Simulation summary

1. zincblende GaN: DFT (PBEsol) average volume per atom 11.6 Å3/atom [lab value: GaN (P63mc): volume = 11.52 Å³/atom (diffraction)]
2. cesium gold oxide CsAu₃O₂ [P3̄m1]: GW (G0W0@PBEsol) calculated Eg^dir 3.315 eV
3. indium gallium aluminum nitride InGaAlN₃ [Cm]: DFT (PBEsol) conduction-band effective mass 0.16 m₀
4. Mn3AlC [Pm-3m], at 2.5 GPa: DFT (PBEsol) average DOS within approximately ±0.2 eV of the Fermi level 0.743 states/eV per atom, spin polarization P close to the Fermi level -40.41 %, largest on-site spin moment 1.238 μ_B [lab value: Mn3AlC (perovskite type, Pm-3m) at ambient pressure: ordered moment = 1.25 μB (for Mn)]
5. ordered Ge₀.₂₅Si₀.₇₅O₂ [P2/m], +2% (010) biaxial strain: CHGNet 0.3.0 (machine-learned potential) average volume per atom 8.7 Å3/atom
6. ordered Mg₀.₅Zn₀.₅F₂ [I4₁/amd]: DFT (PBE) lattice parameter a 5.036 Å, lattice parameter c 10.07 Å, volumetric mass density 4.308 g/cm³, mean NN distance 2.173 Å, shortest F–neighbor distance in the first coordination shell 2.170 Å, distance from F to its farthest first-shell neighbor 2.555 Å
7. Fe₂Cu₂InAl intermetallic [P6̄m2]: PET-OMat-S (machine-learned potential) elastic stiffness constant C44 31.05 GPa
8. CdCl2-type CoCl2 [R-3m], -2.25% biaxial strain in the (0001) plane: rev-vdW-DF2 (remark: without LO-TO splitting) highest Γ-point phonon frequency 260 1/cm
9. L12 FePt₃ [Pm3̄m]: DFT (PBEsol) (remark: not the ground state) average DOS within approximately ±0.2 eV of the Fermi level 1.196 states/eV per atom, mean Fermi velocity ⟨vF⟩ 2.892 10⁵ m/s, spin polarization P close to the Fermi level -44.11 %, largest on-site spin moment 3.143 μ_B [lab value: ordered moment = 3.3 μB (for Fe, neutron diffraction)]
10. SbVP₂I₂ [P6̄m2]: revPBE (remark: doubtful: it includes the strain energy of another functional's geometry) E_form 0.02 eV/atom
11. lithium iron sulfide LiFeS₂ [C2/m]: DFT (PBEsol) E_form -0.80 eV/atom
12. WCoGe [P-62m]: PET-OMat-S (machine-learned potential) average volume per atom 13.5 Å3/atom
13. ordered Ta₀.₂₅Nb₀.₇₅Co₂ [R3m], +2% (0001) biaxial strain: DFT (PBE) (remark: doubtful) energy difference ΔE with respect to the unstrained lattice 12.90 meV atom⁻¹
14. SnSi3 [R3m], +3% uniaxial strain along [0001], other dimensions held: RPBE (remark: without LO-TO splitting) highest Γ-point phonon frequency 433 1/cm
15. tantalum cobalt germanide TaCo₆Ge₆ [P6/mmm]: r2SCAN meta-GGA average volume per atom 12.6 Å3/atom
16. titanium molybdenum platinum silicide Ti₂MoPtSi₄ [Pm]: r2SCAN meta-GGA average volume per atom 14.9 Å3/atom